DFT results

Crystal, Symmetry, System, Functional, Remark, WF [eV], experiment
beta-brass (CuZn), Pm-3m, "(110) surface, 6.2 Å film", optB88-vdW, -, 4.42, -
Ta-W compound TaW, Cmmm, "(100) face, 9.7 Å thick", PBEsol, -, 4.09, -
RuIrNiCu, Pmm2, "(110) surface, 4.4 Å film", PBE, -, 5.00, -
ZrHfS₃Te, Cm, "two-dimensional crystal, 2-layer stack", LDA, doubtful, 5.41, -
CoNiSi₄ (cobalt nickel silicide), C2/m, "(001) face, 12.9 Å thick", r2SCAN, -, 5.09, -
TiCoSi (titanium cobalt silicide), Pnma, "(001) face, 10.2 Å thick", PBE, -, 3.75, -
TaS2, -, sheet, WC, -, 5.97, -
Fe-Co compound FeCo₂, P3̄m1, "(0001) face, 12.3 Å thick", PBE, -, 5.00, -
trigonal Te, P3₁21, "(101̄1) face, 18.9 Å thick", HSE03, "doubtful: the cells may differ in a second way, such as a distortion that only some of them made, so their differences needn't come from the stated change", 4.99, Te (P3121): work function = 5 eV (photoelectric)
Zr₄TiC₅ (zirconium titanium carbide), C2/m, "(100) face, 14.2 Å thick", PBE, -, 3.44, -
NiAs-type ZrTe, -, "(112̄0) face, 3.7 Å thick", PBEsol, -, 3.90, -
LiFeSSe, P3m1, "(11-20) surface, 3.5 Å film", PBEsol, doubtful, 4.70, -
Sc-Ag compound ScAg, -, "(110) thin film, ca. 10 Å thick, outermost scandium exchanged for lithium", r2SCAN+rVV10, -, 3.39, -
ε-CoSi, -, "(001) face, 8.8 Å thick", PBE, -, 4.51, CoSi (P213): work function = 4.87 eV (polycrystal)
C, R3̄m, "two-dimensional crystal, 2-layer stack", r2SCAN, doubtful, 4.32, "C (monolayer graphene, P63/mmc): work function = 4.62 eV (monolayer, photoemission low kinetic energy cutoff)"
Ti5AlI2, I4/mmm, "sheet, 2 layers", optB88-vdW, -, 3.80, -
C54-TiSi₂, -, "(100) face, 4.8 Å thick", PBEsol, -, 3.96, TiSi2 (Fddd): work function = 4.1 eV
fluorite-type Al₂Pt, -, "(110) face, 8.4 Å thick", PBE, -, 4.47, -
C14 Laves phase TiFe2, P63/mmc, "(10-10) surface, 11.9 Å film", LDA, -, 4.35, -
Ni-Cu-Al compound NiCuAl, I4mm, "(100) face, 4.4 Å thick", PBE, -, 4.50, -
Ti₂ZnSi (titanium zinc silicide), Pmmm, "(110) face, 6.8 Å thick", PBE, -, 4.27, -
NbTiN₂ (niobium titanium nitride), P3̄m1, "(101̄0) face, 5.0 Å thick", PBEsol, -, 4.11, -
Ru, -, "(111) film, about 11 Å thick, with Cu for the outermost Ru", PBEsol, -, 4.83, -
Zr₃CN₂, I4/mmm, "(001) face, 6.9 Å thick", r2SCAN, -, 2.17, -